Computed values

crystal  symmetry  method  remark  bulk modulus B0 [GPa]  experimental value
Ta2Nb2P3N  C2  PET-MAD-S 1.6 (machine-learned potential)  -  204  -
Cs12O2Br5Cl3  R32  PBEsol  -  11  -
Na2CeYSe4  C2/m  SevenNet-0+D3(BJ) (machine-learned potential)  -  41  -
cubic perovskite SrZrO3  -  rigid-ion Morse (force field)  -  182  SrZrO3 (Pnma): bulk modulus = 157 GPa (powder, quoted from McKnight et al. and Knight and Bull)
MgGe2O5  Cmcm  SevenNet-l3i5 (machine-learned potential)  -  159  -
Nb3As3IBr2  Cm  MACE-MPA-0 (machine-learned potential)  -  14  -
Ga4AsP3  P-43m  GFN1-xTB (tight binding)  -  66  -
ZrSc2Ru3P3  Amm2  MACE-MPA-0 (machine-learned potential)  -  203  -
Zr3WRu2Si3  Amm2  PBE  -  191  -
Mg2Y4GeSb3  Amm2  PET-MAD-S 1.6 (machine-learned potential)  -  54  -
HgInGaTe4  I-4  PET-OMAD-S (machine-learned potential)  -  29  -
ZnCd3O4  Pm-3m  r2SCAN  -  156  -
Y4BiSb3  Pm-3m  PBE  -  59  -
MoGeO4  Cmmm  SevenNet-0 (machine-learned potential)  not the ground state; doubtful: it relaxed to a cell whose proportions differ from the given one's by over 8%  204  -
Ge2SiN4  Cc  SevenNet-0 (machine-learned potential)  -  204  -
Mo2CrN3  P-6m2  PBEsol  -  374  -
SnGe2SeTe2  Cm  PBEsol  -  42  -
TaAsO5  C2/c  MACE-MPA-0 (machine-learned potential)  doubtful: it relaxed to a cell whose proportions differ from the given one's by over 8%  62  -
SiGe7  P-43m  PET-OMat-S (machine-learned potential)  -  58  -
HfZrAs2  P-6m2  MACE-MPA-0 (machine-learned potential)  -  114  -
Cd2AsCl  R3m  PBEsol  -  33  -
MgNiTe4  P2_1/c  PET-OMat-S (machine-learned potential)  -  51  -
Ti3TaNb2C6  P2/m  PET-OMAD-S (machine-learned potential)  -  256  -
LiMg7  Im-3m  PET-MAD-S 1.6 (machine-learned potential)  -  35  -